Task: estimate the AM05 result for NaCl-type tin monosulfide.
Answer: shear modulus (Hill average) 33.58 GPa, Young's modulus (Hill average) 84.97 GPa, elastic constant C11 151.6 GPa, elastic constant C12 14.60 GPa, elastic constant C44 19.92 GPa and Poisson's ratio (Hill average) 0.265
Experimentally, SnS (Pnma) has a shear modulus of 14.5 GPa (ultrasonic pulse echo), a Young's modulus of 39.6 GPa (ultrasonic pulse echo) and a Poisson's ratio of 0.37 (ultrasonic pulse echo).

Task: estimate the LDA result for In3PAs2 (space group P3m1) (remark: doubtful).
Answer: shear modulus (Hill average) 27.88 GPa, Young's modulus (Hill average) 72.89 GPa, elastic constant C11 105.2 GPa, elastic constant C12 46.62 GPa, elastic constant C13 36.62 GPa and elastic constant C33 116.5 GPa

Task: estimate the PET-MAD-S 1.6 (machine-learned potential) result for Mg2MoAs2F (space group P-6m2).
Answer: shear modulus (Hill average) 26.72 GPa, Young's modulus (Hill average) 71.71 GPa, elastic constant C11 111.0 GPa, elastic constant C12 31.88 GPa, elastic constant C13 68.04 GPa and elastic constant C33 161.9 GPa

Q: What does LDA give for ordered GeS0.5Se0.5 (space group P4/mmm)?
A: The shear modulus (Hill average) is 52.64 GPa, the Young's modulus (Hill average) is 126.8 GPa, the Poisson's ratio (Hill average) is 0.204, the longitudinal speed of sound in a polycrystal is 5.231 km/s, the transverse speed of sound in a polycrystal is 3.188 km/s and the elastic Debye temperature is 382.8 K.

Q: What does SevenNet-l3i5 (machine-learned potential) give for GeHf2N4 (space group P21/m)?
A: The shear modulus (Hill average) is 40.44 GPa, the Young's modulus (Hill average) is 109.5 GPa, the Poisson's ratio (Hill average) is 0.354, the longitudinal speed of sound in a polycrystal is 4.811 km/s, the transverse speed of sound in a polycrystal is 2.288 km/s and the elastic Debye temperature is 311.3 K.

Task: estimate the MACE-MPA-0 (machine-learned potential) result for NiFe3B4 (space group Imm2).
Answer: shear modulus (Hill average) 140.6 GPa, Young's modulus (Hill average) 353.2 GPa, Poisson's ratio (Hill average) 0.256, longitudinal speed of sound in a polycrystal 7.731 km/s, transverse speed of sound in a polycrystal 4.426 km/s and elastic Debye temperature 738.4 K

Q: What does GGA-PBEsol give for CdPbSe2 (space group R-3m)?
A: The shear modulus (Hill average) is 24.78 GPa, the Young's modulus (Hill average) is 65.67 GPa, the elastic constant C11 is 94.17 GPa, the elastic constant C12 is 45.87 GPa and the elastic constant C13 is 49.08 GPa.

Task: estimate the SevenNet-0 (machine-learned potential) result for MoW2Nb (space group P2/m).
Answer: shear modulus (Hill average) 41.63 GPa, Young's modulus (Hill average) 118.6 GPa, Poisson's ratio (Hill average) 0.425, longitudinal speed of sound in a polycrystal 4.777 km/s, transverse speed of sound in a polycrystal 1.728 km/s and elastic Debye temperature 229.2 K

Q: What does GGA-PBE give for wurtzite indium phosphide?
A: The shear modulus (Hill average) is 30.75 GPa, the Young's modulus (Hill average) is 78.65 GPa, the elastic constant C11 is 103.9 GPa, the elastic constant C12 is 42.27 GPa and the elastic constant C13 is 30.57 GPa.
Experimentally, InP (F-43m) has a shear modulus of 33 GPa and a Young's modulus of 86 GPa.

Q: What does GGA-PBEsol give for ordered Ta0.5Nb0.5Sb (space group Imm2) (remark: doubtful)?
A: The shear modulus (Hill average) is 55.44 GPa, the Young's modulus (Hill average) is 147.3 GPa, the Poisson's ratio (Hill average) is 0.328, the longitudinal speed of sound in a polycrystal is 4.600 km/s, the transverse speed of sound in a polycrystal is 2.326 km/s and the elastic Debye temperature is 281.6 K.

Task: estimate the GGA-PBE result for GaAlP2 (space group P-4m2).
Answer: shear modulus (Hill average) 47.99 GPa, Young's modulus (Hill average) 119.2 GPa, elastic constant C11 150.4 GPa, elastic constant C12 27.02 GPa and elastic constant C13 54.11 GPa

Task: estimate the SevenNet-0 (machine-learned potential) result for Ni (space group Fm-3m).
Answer: shear modulus (Hill average) 83.35 GPa, Young's modulus (Hill average) 222.6 GPa, elastic constant C11 292.3 GPa, elastic constant C12 191.7 GPa and elastic constant C44 116.9 GPa
When it is measured, the shear modulus is 76 GPa (typical value), the Young's modulus is 207 GPa (bulk), the C11 is 261 GPa, the C12 is 154.9 GPa (fcc, 298 K) and the C44 is 122 GPa (single crystal, 298 K, zero magnetic field).

Q: What does PET-MAD-S 1.6 (machine-learned potential) give for rock-salt hafnium nitride?
A: The shear modulus (Hill average) is 130.2 GPa, the Young's modulus (Hill average) is 328.8 GPa, the elastic constant C11 is 534.7 GPa, the elastic constant C12 is 79.70 GPa, the elastic constant C44 is 87.97 GPa and the Poisson's ratio (Hill average) is 0.263.
In the lab, HfN (Fm-3m) shows a shear modulus of 174 GPa (rock salt), a Young's modulus of 420 GPa (ceramic, 298 K, 5% porosity), a C11 of 679 GPa (rock salt), a C12 of 119 GPa (295 K, neutron scattering), a C44 of 150 GPa (rock salt) and a Poisson's ratio of 0.25 (cubic).

Q: What does PET-OMAD-S+D3(BJ) (machine-learned potential) give for GaAl6SbAs6 (space group Imm2)?
A: The shear modulus (Hill average) is 34.50 GPa, the Young's modulus (Hill average) is 88.69 GPa, the Poisson's ratio (Hill average) is 0.285, the Vickers hardness (empirical estimate) is 5.209 GPa, the longitudinal speed of sound in a polycrystal is 5.268 km/s and the transverse speed of sound in a polycrystal is 2.886 km/s.

Q: What does PET-OMat-S (machine-learned potential) give for TaNb2W3 (space group C2/m)?
A: The shear modulus (Hill average) is 66.70 GPa, the Young's modulus (Hill average) is 182.3 GPa, the highest zone-centre vibration of the computed cell is 230.7 cm⁻¹, the energy relative to the Amm2 order is -0.106 meV/atom, the Poisson's ratio (Hill average) is 0.366 and the longitudinal speed of sound in a polycrystal is 4.616 km/s.

Task: estimate the GGA-PBE result for AlSc2N3 (space group P-3m1).
Answer: shear modulus (Hill average) 143.9 GPa, Young's modulus (Hill average) 351.9 GPa, elastic constant C11 423.8 GPa, elastic constant C12 120.3 GPa and elastic constant C13 87.40 GPa

Task: estimate the GGA-PBE result for B1 aluminum nitride.
Answer: shear modulus (Hill average) 220.8 GPa, Young's modulus (Hill average) 509.9 GPa, elastic constant C11 424.0 GPa, elastic constant C12 157.3 GPa and elastic constant C44 309.5 GPa
As measured, AlN (P63mc) has a shear modulus of 131 GPa and a Young's modulus of 310 GPa (ceramic, 99.8% pure).

Task: estimate the EAM (force field) result for Ni2Pt3Co (space group C2/m).
Answer: shear modulus (Hill average) 61.08 GPa, Young's modulus (Hill average) 167.6 GPa, Poisson's ratio (Hill average) 0.372, longitudinal speed of sound in a polycrystal 4.257 km/s, transverse speed of sound in a polycrystal 1.922 km/s and elastic Debye temperature 276.2 K

Q: What does PET-MAD-S 1.6 (machine-learned potential) give for V4HfC3 (space group P63/mmc)?
A: The shear modulus (Hill average) is 31.94 GPa, the Young's modulus (Hill average) is 90.72 GPa, the elastic constant C11 is 277.1 GPa, the elastic constant C12 is 203.9 GPa, the elastic constant C13 is 95.70 GPa and the elastic constant C33 is 357.9 GPa.

Q: What does MACE-MPA-0 (machine-learned potential) give for TaHfSi (space group Pnma)?
A: The shear modulus (Hill average) is 100.7 GPa, the Young's modulus (Hill average) is 255.3 GPa, the Poisson's ratio (Hill average) is 0.267, the longitudinal speed of sound in a polycrystal is 5.080 km/s, the transverse speed of sound in a polycrystal is 2.863 km/s and the elastic Debye temperature is 365.6 K.

Q: What does SevenNet-0 (machine-learned potential) give for ordered Hf0.5Ti0.5N (space group P-6m2)?
A: The shear modulus (Hill average) is 120.1 GPa, the Young's modulus (Hill average) is 315.1 GPa, the elastic constant C11 is 417.1 GPa, the elastic constant C12 is 197.0 GPa, the elastic constant C13 is 186.3 GPa and the elastic constant C33 is 549.6 GPa.

Q: What does MACE-MPA-0 (machine-learned potential) give for Sn2Au3Pd3 (space group P-6m2)?
A: The shear modulus (Hill average) is 18.55 GPa, the Young's modulus (Hill average) is 52.87 GPa, the elastic constant C11 is 144.5 GPa, the elastic constant C12 is 104.3 GPa, the elastic constant C13 is 101.2 GPa and the elastic constant C33 is 150.4 GPa.

Task: estimate the PET-OMat-S (machine-learned potential) result for PtRuWTi (space group P4mm).
Answer: shear modulus (Hill average) 59.64 GPa, Young's modulus (Hill average) 163.3 GPa, elastic constant C11 257.9 GPa, elastic constant C12 212.8 GPa, elastic constant C13 180.9 GPa and elastic constant C33 229.3 GPa

Q: What does GGA-PBE give for alpha-gallium nitride (keeping the AlN lattice)?
A: The shear modulus (Hill average) is 103.9 GPa, the Young's modulus (Hill average) is 274.8 GPa, the elastic constant C11 is 409.2 GPa, the elastic constant C12 is 202.8 GPa and the elastic constant C13 is 163.3 GPa.
In experiments on unstrained GaN (P63mc), the shear modulus is 123 GPa (isotropic average of measured elastic constants) and the C13 is 106 GPa (single crystal, 300 K). In experiments on unstrained GaN (hexagonal, P63mc), the Young's modulus is 305 GPa (Voigt average of measured single-crystal stiffnesses). In experiments on unstrained GaN (wurtzite, P63mc), the C11 is 390 GPa (single crystal, bulk) and the C12 is 145 GPa (single crystal, bulk).